Calculated properties

Crystal & Symmetry & System & expt. & Method & Result \\
\hline
LiPdCrO4 (lithium palladium chromium oxide) & P4_122 & - & - & r2SCAN+U & modulus of elasticity in shear 63 GPa; Young's modulus E 164 GPa \\
Cs2Mo4O13 & P63 & - & - & r2SCAN+U & D_calc 3.81 g/cc; energy relative to the most stable decomposition products 25 meV/atom \\
ordered VFe2Ge0.5Si0.5 & R-3m & double counting: fixed, bands: pbesol, kelvin: 600 & - & PBEsol+DMFT at 600 K with a fixed double counting & change in resistivity ρ on lowering the assumed scattering rate from Γ to Γ/10 46 % \\
Bi2O3 & R-3c & - & - & r2SCANh & magnetic moment per atom 0.0 μB per atom \\
Pd16S7 (palladium sulfide) & I-43m & spin-orbit: if heavy & - & DFT-r2SCAN & electrical resistivity of a square nanowire 8 nm wide at room temperature (r2SCAN, with any SOC correction) 224.2 μΩ cm \\
CdAl2O4 (cadmium aluminate) & Pnma & - & CdAl2O4 (phase not stated): formation enthalpy -458.8 kcal/mol, or -2.842 eV/atom (298 K) & DFT-r2SCAN & heat of formation -2.7 eV atom⁻¹ \\
Li6BeO4 (lithium beryllium oxide) & Pmmn & - & - & r2SCAN, at 300 K with vibrations & vibrationally corrected r²SCAN volume at room temperature 8.35 Å3/atom \\
Os2TiAl & Fm-3m & - & - & DFT-PBEsol & magnetic moment per atom 0.0 μB per atom \\
PtZn4 intermetallic & Cm & (010) surface & - & DFT-r2SCAN & work function φ 4.5 eV \\
Ag3Cd3In & I4mm & - & - & DFT-r2SCAN & D_calc 9.38 g/cc; energy relative to the most stable decomposition products 38 meV/atom; density of states at the Fermi energy 0.24 per eV per atom \\
half-Heusler LiInSi & - & - & - & DFT-r2SCAN & volume per atom 20 Å3/atom \\
Ba3SiO & P63/m & - & - & DFT-r2SCAN & volume per atom 31 Å3/atom \\
CaMgN (calcium magnesium nitride) & C2/m & - & - & DFT-r2SCAN & magnetic moment per atom 0.0 μB per atom \\
InSbTe & Pnma & temperature: 600, doping: 19 & - & a constant relaxation time in r2SCAN with spin-orbit coupling & n-type Seebeck coefficient S (10¹⁹ cm⁻³, 600 K, CRTA) -397 μV/K; S (p = 10¹⁹ cm⁻³, T = 600 K, constant τ) 409 μV/K \\
LaPaO4 (lanthanum protactinium oxide) & R-3m & temperature: 300 & - & DFT-r2SCAN & lattice contribution to the c-axis thermal conductivity at room temperature from Boltzmann transport theory at the r2SCAN level 9.69 W/m-K \\
TiW3 intermetallic & Immm & - & - & r2SCAN, from the Fermi surface & mean plasma frequency 5.71 eV \\
Ca2Fe2N3 (calcium iron nitride) & C2/m & - & - & r2SCAN, at 300 K with vibrations & vibrationally corrected r²SCAN volume at room temperature 13.40 Å3/atom \\
Ga3Rh5O12 (gallium rhodium oxide) & R3 & - & - & DFT-r2SCAN & bulk modulus B 240 GPa \\
ordered Mg0.2Cd0.05Zn0.75Cu & R-3m & - & - & DFT-r2SCAN & heat of formation -0.1 eV atom⁻¹ \\
Bi2GeO5 & Cmc21 & - & volume 14.46 Å³/atom (diffraction) & DFT-HSE06 & volume per atom 15 Å3/atom \\
LaIr4Sn2GeSb9 & P1 & - & - & r2SCAN+rVV10 & magnetic moment per atom 0.0 μB per atom \\
wurtzite aluminum phosphide & - & temperature: 300 & AlP (zincblende, F-43m): thermal conductivity 90 W/(m K) (298 K) & DFT-HSE06 & HSE06 lattice thermal conductivity κ_lat in the c direction at room temperature from the phonon Boltzmann equation 88.84 W/m-K \\
CdZn2Sb3 (cadmium zinc antimonide) & Pnnm & - & - & DFT-HSE06 & calculated band gap 0.3 eV \\
KSr2Ta3O9 & P63/mmc & - & - & DFT-r2SCAN & magnetic moment per atom 0.0 μB per atom \\